{"formula": "Mg3Pt12Ge", "sg": "P4/mmm", "case": "neutral Pt-on-Mg antisite (site 1 of 2), 32-atom cell", "xc": "hybrid DFT (HSE06)", "density of states within about 0.4 eV of the Fermi level [states/eV per atom]": 0.598}
{"formula": "ScTiCu4Al2", "sg": "Fddd", "case": "neutral Ti-on-Al antisite, 32-atom cell, from the pure elements", "xc": "PET-MAD-S 1.6 (machine-learned potential)", "defect formation energy [eV]": 1.79}
{"formula": "MgZnGeO4", "sg": "Cm", "xc": "SevenNet-0+D3(BJ) (machine-learned potential)", "volume [Å³ per atom]": 12.0}
{"formula": "CsNaPH", "sg": "P3m1", "xc": "DFT (PBEsol)", "elastic constant C13 [GPa]": 8.17, "elastic constant C33 [GPa]": 19.89, "elastic constant C44 [GPa]": 8.61, "Poisson's ratio (Hill average)": 0.254}
{"formula": "Fe4CoPd2Ni", "sg": "P4mm", "case": "(110) surface, 3.7 Å film", "xc": "DFT (PBEsol)", "work function [eV]": 4.79}
{"formula": "WIr", "case": "thin film exposing the (110) face, roughly 8 Å in thickness, outermost Ir sites occupied by Pt", "xc": "DFT (LDA)", "density of states within about 0.2 eV of the Fermi level [states/eV per atom]": 0.778}
{"formula": "HfRh2Ga", "sg": "I4/mmm", "xc": "DFT (LDA)", "density of states within about 0.4 eV of the Fermi level [states/eV per atom]": 0.300}
{"formula": "monoclinic La₄GeSb (100)", "sg": "P2₁/m, #11", "case": "12.2 Å thick film", "xc": "HSEsol", "computed band gap [eV]": 0.00}
{"formula": "rhombohedral Sc₄Pt₂AgZn", "sg": "R3̄m, #166", "xc": "AM05", "computed band gap [eV]": 0.00}
{"formula": "tetragonal Ta₅W₃", "sg": "P4/mmm, #123", "case": "lead substituting for tantalum (site 3 of 3), 1-in-20 replacement", "xc": "BEEF-vdW", "substitution energy [eV]": 2.55}
{"formula": "hexagonal Nb₂Co₃Sn", "sg": "P6₃/mmc, #194", "xc": "DFT (r2SCAN)", "density of states within about 0.4 eV of the Fermi level [states/eV per atom]": 1.261}
{"formula": "monoclinic barium metatantalate (BaTa₂O₆)", "sg": "C2/m, #12", "case": "(110) surface, 14.3 Å thick film", "xc": "HISS+SOC", "remark": "doubtful: it includes the strain energy of another functional's geometry", "surface energy [J/m²]": 0.72}
{"formula": "AuI", "sg": "C2/m", "xc": "HSE06+D3(BJ)", "computed band gap [eV]": 2.08}
{"formula": "monoclinic Hf₃C₂O", "sg": "C2/m, #12", "xc": "DFT (r2SCAN)", "density of states within about 0.4 eV of the Fermi level [states/eV per atom]": 0.225}
{"formula": "tetragonal ordered Zr₀.₅Ti₀.₅CuSi₂", "sg": "P4mm, #99", "case": "neutral zirconium monovacancy, 32-atom supercell, referenced to the pure elements", "xc": "MS0", "remark": "doubtful: it includes the strain energy of another functional's geometry", "defect formation energy [eV]": 4.57}
{"formula": "Sr2Ca2In2N", "sg": "I41/amd", "case": "(110) surface, 3.6 Å film", "xc": "r²SCAN+D3(BJ)-ATM", "work function [eV]": 2.31}
{"formula": "Hg2Zn5S6Se", "sg": "P1", "case": "neutral Hg vacancy (next to 2 S and 2 Se), 28-atom cell", "xc": "DD-RSH-CAM", "computed widest gap near the Fermi level [eV]": 2.367, "computed gap between filled and empty levels [eV]": 2.367}
{"formula": "NiAs-type niobium(II) sulfide", "case": "nitrogen substituting for sulfur, 1-in-18 replacement", "xc": "r²SCAN+SOC", "density of states within about 0.4 eV of the Fermi level [states/eV per atom]": 0.604}
{"formula": "AgTaO3", "sg": "P4/mbm", "xc": "PET-OMAD-S (machine-learned potential)", "volume [Å³ per atom]": 12.0, "experiment": "AgTaO3 (R3c): volume 12.10 Å³/atom (diffraction)"}
{"formula": "Ir2PdSn4", "sg": "R-3m", "xc": "DFT (r2SCAN)", "density of states within about 0.2 eV of the Fermi level [states/eV per atom]": 0.400}
{"formula": "monoclinic ordered SnSi₁.₅Ge₁.₅C", "sg": "C2, #5", "case": "gallium substituting for tin, 1-in-6 replacement", "xc": "hybrid DFT (HSE06)", "computed gap between filled and empty levels [eV]": 0.000}
{"formula": "orthorhombic V₂NbMoTe₈", "sg": "Pmm2, #25", "xc": "PBEsol+DMFT", "largest lasting moment of a d shell in the paramagnet [μB]": 0.906, "largest instantaneous moment of a d shell [μB]": 2.065, "mass enhancement of the quasiparticles": 1.719}
{"formula": "hexagonal Sc₄ZnC₂Bi (112̄0)", "sg": "P6̄m2, #187", "case": "5.0 Å thick film", "xc": "DFT (PBEsol)", "work function [eV]": 3.46}
{"formula": "tetragonal Cd₂SnSe₄", "sg": "I4̄, #82", "xc": "hybrid DFT (HSE06)", "mean electron mass [electron masses]": 0.16}
{"formula": "triclinic La₆As₂P₃Se", "sg": "P1̄, #2", "case": "silicon substituting for arsenic, 1-in-6 replacement", "xc": "hybrid DFT (HSE06)", "remark": "doubtful: it includes the strain energy of another functional's geometry", "substitution energy [eV]": 2.43}
{"formula": "monoclinic In₂Ga₃P₃S₃", "sg": "Pm, #6", "case": "neutral gallium monovacancy (next to 3 P and 1 S), 33-atom supercell, referenced to the pure elements", "xc": "hybrid DFT (HSE06)", "remark": "doubtful: it includes the strain energy of another functional's geometry", "defect formation energy [eV]": 4.55}
{"formula": "hexagonal Cu₃Sn", "sg": "P6₃/mmc, #194", "case": "nickel substituting for copper, 1-in-18 replacement", "xc": "DFT (PBEsol)", "density of states within about 0.4 eV of the Fermi level [states/eV per atom]": 0.298}
{"formula": "CoGaSn", "sg": "F-43m", "case": "Si substituting for Ga, 1 in 8", "xc": "hybrid DFT (HSE06)", "substitution energy [eV]": -0.03}
{"formula": "monoclinic ZnCdGePbAs₄", "sg": "C2, #5", "xc": "DFT (LDA)", "computed band gap [eV]": 0.00}
{"formula": "tetragonal Mn₂Fe₅Co (100)", "sg": "I4mm, #107", "case": "9.8 Å thick film", "xc": "DFT (r2SCAN)", "density of states within about 0.2 eV of the Fermi level [states/eV per atom]": 0.817, "spin polarisation near the Fermi level [%]": -55.52, "largest spin moment on one atom [μB]": 3.932}
{"formula": "monoclinic Pd₂Au₃Sn₂ (100)", "sg": "C2/m, #12", "case": "13.8 Å thick film", "xc": "r²SCAN+SOC", "remark": "doubtful: it includes the strain energy of another functional's geometry", "surface energy [J/m²]": 0.92}
{"formula": "Cd4OSe2S", "sg": "Pc", "xc": "hybrid DFT (HSE06)", "mean distance from S to its 4 nearest neighbours [Å]": 2.551, "mean distance from Se to its 4 nearest neighbours [Å]": 2.662}